DFT results

PBEsol run on Ca4ScNbSe8 (C2/m, monoclinic) finished: volume = 26 Å³/atom
GFN1-xTB (tight binding) run on ordered Ga1.5Al0.5O3 (R3, rhombohedral), under biaxial strain of +0.8% in the (0001) plane finished: volume = 10 Å³/atom
SCAN run on cubic perovskite PbSnO3 finished: volume = 14 Å³/atom [lab value: PbSnO3 (Fd-3m): volume 15.39 Å³/atom (diffraction)]
PBE run on ordered Ba0.5Ca0.5HfO3 (I-42m, tetragonal) finished: volume = 14 Å³/atom
PET-OMat-S (machine-learned potential) run on NaYNi4Si2 (P-6m2, hexagonal) finished: volume = 17 Å³/atom
SCAN run on B2 YRh (Pm-3m, cubic) finished: volume = 20 Å³/atom [lab value: volume 19.77 Å³/atom (diffraction)]
PBE run on SnCdTe2 (R-3m, rhombohedral) finished: volume = 31 Å³/atom
PET-MAD-S 1.6 (machine-learned potential) run on wurtzite GaN, uniaxial [1-100] strain of +2% finished: volume = 11 Å³/atom [lab value: unstrained GaN (P63mc): volume 11.52 Å³/atom (diffraction)]
GFN1-xTB (tight binding) run on Mo2SSe3 (P-3m1), P-3m1 order with 5% unlike pairs (remark: doubtful: it relaxed to a cell whose proportions differ from the given one's by over 8%) finished: volume = 20 Å³/atom
SevenNet-l3i5+D3(BJ) (machine-learned potential) run on Sc2AlN3 (Immm) finished: volume = 10 Å³/atom
r²SCAN run on B2 AlRu (Pm-3m, cubic) finished: volume = 13 Å³/atom [lab value: volume 13.39 Å³/atom (diffraction)]
EAM (force field) run on Ni9Pt2Pd (P4/mmm, tetragonal) finished: volume = 12 Å³/atom